DFT results

1. Ag2BeGeO4 in Pc, no. 7: HSE06 total magnetic moment per atom 0.0 μB/atom
2. alpha-ZnP2O6 in C2/c, temperature: 60: Boltzmann equation in r2SCAN mean κ_lat at T = 60 K obtained by solving the phonon Boltzmann equation with r2SCAN force constants 27.61 W/m·K, smallest principal value of the lattice thermal conductivity tensor at 60 K from the Boltzmann transport equation with r²SCAN 20.05 W/m·K, lattice thermal conductivity anisotropy ratio κ_max/κ_min at 60 K (BTE, r2SCAN) 2.12, average phonon linewidth-to-frequency ratio at 60 K from the Boltzmann transport equation with r2SCAN 0.26 %, fraction of the phonon thermal conductivity carried by interband tunneling at 60 K (r2SCAN BTE) 0.12 %
3. Cd2Ta2O7 in Fd-3m, no. 227: HSE06 computed energy gap 3.6 eV; vs experiment: band gap = 3.35 eV
4. CaCo2O4 in Pnma, no. 62: r2SCAN r2SCAN electronic dielectric constant 7.50
5. CrVO5 in P4/n, no. 85: r2SCAN+U+rVV10 total magnetic moment per atom 0.0 μB/atom
6. Sb3TeSe3 in I-43m, no. 217, (100) surface: r2SCAN+rVV10 surface energy 0.3 J/m^2
7. Ca2CdSe3 in Cc, no. 9: ensemble Monte Carlo (on r2SCAN's valleys corrected by HSE06) electron ⟨v⟩ over the first 50 nm travelled at F = 100 kV/cm 1.17 10⁷ cm/s, electron v_d (100 kV/cm) 1.18 10⁷ cm/s
8. Y12Cu5Sn in Immm, no. 71: r2SCAN, with independent particles 193 nm k value of the film 1.50, real part of the film's complex refractive index at 193 nm 1.09, film thickness required to reach an optical density of 3 at 193 nm 75 nm
9. Mn6RuRh in P4/mmm: r2SCAN shear modulus μ 73 GPa, Young's modulus 184 GPa
10. Ag4CuBr5 in R3m, no. 160: r2SCAN total magnetic moment per atom 0.0 μB/atom
11. TcCo2Ga4 in P4/mmm, (101) surface: r2SCAN E_vac − E_F 4.7 eV
12. Li2CuSn in F-43m, no. 216: r2SCAN bulk modulus 58 GPa
13. Hg3CdTe4 in P-43m, no. 215, temperature: 300: HSE06 (remark: k-mesh untested) lattice thermal conductivity along the most conductive direction at 300 K from the Boltzmann transport equation with HSE06 1.11 W/m·K, orientation-averaged phonon thermal conductivity at 300 K excluding phonon-isotope scattering (BTE with the HSE06 hybrid functional) 1.11 W/m·K, HSE06 lattice thermal conductivity in the a direction at 300 K from the phonon BTE 1.11 W/m·K, bb component of the lattice thermal conductivity tensor at 300 K (BTE with HSE06 force constants) 1.11 W/m·K, HSE06 lattice thermal conductivity κ_lat in the c direction at 300 K from the phonon Boltzmann equation 1.11 W/m·K
14. AgMgGaTe3 in Cc, no. 9: HSE06 computed energy gap 1.6 eV
15. Sr2Rh12Sn7 in P-6, no. 174, (12-31) surface: PBEsol surface energy 1.4 J/m^2
16. BeP2N4 in Fd-3m, no. 227: HSE06 computed min. direct gap 5.31 eV, density ρ 4.04 g/cm^3, E_compound − E_competing phases 228 meV atom⁻¹
17. ThRh5P2 in Immm: r2SCAN density ρ 10.80 g/cm^3, E_compound − E_competing phases 20 meV atom⁻¹, cohesive energy 5.97 eV per atom, D(E_F) 0.41 per eV per atom
18. NaSrHg in Pnma, no. 62: r2SCAN+rVV10 bulk modulus 23 GPa
19. Sc5MoN6 in C2/m: r2SCAN shear modulus μ 173 GPa, Young's modulus 412 GPa
20. Sn2Te3 in Pnma, no. 62: HSE06 computed min. direct gap 0.39 eV, density ρ 6.12 g/cm^3, E_compound − E_competing phases 47 meV atom⁻¹
21. wurtz-stannite Li2CdGeS4: r2SCAN density ρ 3.19 g/cm^3, E_compound − E_competing phases -10 meV atom⁻¹, cohesive energy 3.48 eV per atom
22. Hf6RuSb2 in P-62m, no. 189, (10-10) surface: r2SCAN E_vac − E_F 3.9 eV
23. alpha-ThSi2-type LaGe2, (105) surface: r2SCAN E_vac − E_F 3.6 eV
24. CaPt5Si2 in I4/mmm, no. 139: r2SCAN ΔE_f -0.7 eV per atom
25. BiSbSe3 in Pnma, no. 62: HSE06+D3 total magnetic moment per atom 0.0 μB/atom
26. SrCu2O2 in I41/amd: a fit to the RPA's screening (on r2SCAN's bands) inverse screening length 1.34 Å⁻¹
27. GeAs2S6 in R3, no. 146: r2SCAN+rVV10, without spin-orbit coupling, at 300 K m*_DOS,e 0.28 m_e, valence-band DOS effective mass 7.43 m_e
28. Ruddlesden-Popper Sr2TiO4: HSE06 computed energy gap 3.5 eV; vs experiment: band gap = 3.5 eV (powder, UV-Vis against BaSO4)
29. ScAlCO in P63mc: r2SCAN r2SCAN Boltzmann-transport lattice thermal conductivity κ_l along the best-conducting direction at 300 K 27.71 W/m·K
30. YGe3 in Cmcm, (101) surface: r2SCAN (remark: perhaps lowered by a distortion) surface energy 1.0 J/m^2
31. Sc3Ru2Au in P4/mmm, no. 123: Meep, on r2SCAN extinction ratio of the wire-grid polariser at a wavelength of 365 nm 31.8 dB, TM transmittance of the wire-grid polarizer at 365 nm 64 %
32. antifluorite Mg2Ge in Fm-3m, no. 225: r2SCAN optical dielectric constant 12.95, lowest optical phonon frequency at Γ 222 cm^-1, highest optical phonon frequency for q → 0 including the nonanalytic term 272 cm^-1, maximum eigenvalue of the total (electronic + ionic) static dielectric tensor 19.39; vs experiment: electronic permittivity = 13.9